BaZnAsF [#129]
functional: HSEsol
theoretical min. direct gap: 0.977 eV

Sc2V2AsP3O16 [#8], spins alternating (001) planes
functional: HSE06
theoretical bandgap energy: 3.41 eV

Cd4GeSiO8 [P2/m], +1.6% biaxial strain in the (010) plane
functional: r2SCAN
electron effective mass m*: 0.19 mₑ

Mo3S4Se2 [Cm]
functional: GFN1-xTB (tight binding)
remark: doubtful: it relaxed to a cell whose proportions differ from the given one's by over 8%; without LO-TO splitting
top zone-centre optical mode: 380 cm⁻¹

Ba2Au2Te2Se [#12]
functional: r2SCAN
heat of formation: -1.23 eV per atom

PdFe2Te4 [#12]
functional: HSE06
theoretical bandgap energy: 0.00 eV

TiNi6Si [#123]
functional: PBEsol
density: 8.220 g/cm^3
mean NN distance: 2.452 Å
lattice parameter along the a axis: 3.522 Å
unit cell dimension c: 6.970 Å
average distance from the Ti site to its 12 nearest neighbors: 2.508 Å

B2Al5As4P3 [#160]
functional: r2SCAN
atomic volume: 19.3 Å^3/atom

CSe2 [P42/mnm], at 4 GPa
functional: DD-RSH-CAM
theoretical min. direct gap: 2.615 eV

ordered In0.6Al0.4P0.6As0.4 [#160], -3.6% biaxial strain in the (0001) plane
functional: PBEsol
atomic volume: 23.2 Å^3/atom

VAu [#123], -1.5% uniaxial strain along [001]
functional: r2SCAN
atomic volume: 15.2 Å^3/atom

ruthenium dioxide (RuO2) [#136], -3% biaxial strain in the (001) plane
functional: optB88-vdW
atomic volume: 10.3 Å^3/atom
experimental value: unstrained RuO2 (P42/mnm): volume 10.45 Å³/atom (diffraction)